DFT results

Within HSE, Ta3Nb4Mn(110) (P4/mmm) (4.5 Å thick layer) (remark: doubtful: the cells may be in different spin or electronic states, so their differences needn't come from the stated change) is found to have a net moment of 0.19 μB/atom. Within r²SCAN, the (001) surface of WV2O6 (P42/mnm) (4.3 Å film) is found to have a net moment of 0.44 μB/atom. Within HSE, MnPbTeO6(11-20) (P312) (10.2 Å thick layer) (remark: not the ground state) is found to have a net moment of 0.33 μB/atom. A thin film exposing the (110) face of InMnI3 (roughly 8 angstroms thick, using the ordered phase's crystallographic axes, outermost iodine atoms replaced by chlorine) was studied in GGA-PBEsol, where its net moment equals 1.00 μB/atom. Within HISS, Zr4CrZn3(110) (P4/mmm) (6.9 Å thick layer) (remark: doubtful) is found to have a net moment of 0.05 μB/atom. The (111) surface of Co (Fm-3m) (10.0 Å film) was studied in DFT-LDA, where its net moment equals 1.60 μB/atom. Within mTASK, the (100) surface of BaFeRhAs2 (I-4m2) (7.9 Å film) is found to have a net moment of 0.53 μB/atom. Zr5Fe4Co (P4/mmm) was studied in r²SCAN, where its net moment equals 0.36 μB/atom. Within GGA-PBEsol, Rh21Ni2Pt (Immm) is found to have a net moment of 0.13 μB/atom. Within HSE, the (11-20) surface of HCoOCl (P63mc) (4.9 Å film) is found to have a net moment of 0.75 μB/atom. CrAl3(0001) (P6_3/mmc) (6.8 Å thick layer) was studied in r²SCAN, where its net moment equals 0.84 μB/atom. Tb2Pd2In(100) (P4/mbm) (3.8 Å thick layer) was studied in GGA-PBEsol, where its net moment equals 2.33 μB/atom. Within HSE, Mn3Co2Te6 (R-3) is found to have a net moment of 1.38 μB/atom. Within OFR2, Ru2CoNi (P-6m2) is found to have a net moment of 0.22 μB/atom. Within HSE, AgCrTe2(10-10) (R-3m) (5.7 Å thick layer) is found to have a net moment of 0.85 μB/atom. Mn12Al3Ga (Im-3m) was studied in GGA-PBEsol, where its net moment equals 1.12 μB/atom. Within r²SCAN+SOC, B1 neptunium monotelluride(110) (10.8 Å thick layer) is found to have a net moment of 2.20 μB/atom. Within r²SCAN, Ti5CrRh4(110) (P4/mmm) (8.4 Å thick layer) (remark: doubtful) is found to have a net moment of 0.21 μB/atom. Within mBEEF, a thin film exposing the (001) face of NiCu (thickness ≈ 12 Å, Mn substituted for the outermost Cu) is found to have a net moment of 0.89 μB/atom. MnIr3Al2(10-10) (P-3m1) (3.7 Å thick layer) was studied in HSE, where its net moment equals 0.76 μB/atom. Within HSE, CaFeSn3(100) (I4mm) (9.4 Å thick layer) (remark: doubtful: the cells may differ in a second way, such as a distortion that only some of them made, so their differences needn't come from the stated change) is found to have a net moment of 0.49 μB/atom. Within r²SCAN+rVV10, chromium dinitride(11-20) (P-6m2) (5.4 Å thick layer) (remark: doubtful) is found to have a net moment of 0.33 μB/atom. FeCu8(001) (I4/mmm) (7.1 Å thick layer) was studied in HSE (remark: not the ground state), where its net moment equals 0.37 μB/atom. MgMnF4(001) (C2/c) (5.5 Å thick layer) was studied in HSE, where its net moment equals 0.83 μB/atom. Within r²SCAN, BaRuO3 (Imma) (remark: doubtful) is found to have a net moment of 0.42 μB/atom. In experiments on BaRuO3 (3C cubic perovskite, Pm-3m), the saturation moment per atom is 0.16 μB. CrPdP(10-10) (P-62m) (16.4 Å thick layer) was studied in r²SCAN, where its net moment equals 1.09 μB/atom. Within DFT-LDA, CrRh3 (P6_3/mmc) (remark: doubtful) is found to have a net moment of 0.07 μB/atom. Within r²SCAN, the (101) surface of Fe3B2 (P4/mbm) (3.8 Å film) is found to have a net moment of 1.60 μB/atom. Within GGA-PBEsol, the (10-11) surface of TbB2 (P6/mmm) (9.0 Å film) is found to have a net moment of 2.04 μB/atom. Within TASK, the (100) surface of MnAu2Ag (I-4m2) (8.0 Å film) is found to have a net moment of 1.19 μB/atom. NpRu2Si2(100) (I4/mmm) (4.1 Å thick layer) was studied in DFT-LDA, where its net moment equals 0.68 μB/atom. Fe5Si3 (Im-3m) was studied in mBEEF, where its net moment equals 0.50 μB/atom. In the lab, Fe5Si3 (D8_8 (Mn5Si3 type), P63/mcm) shows a saturation moment per atom of 0.606 μB (0 K).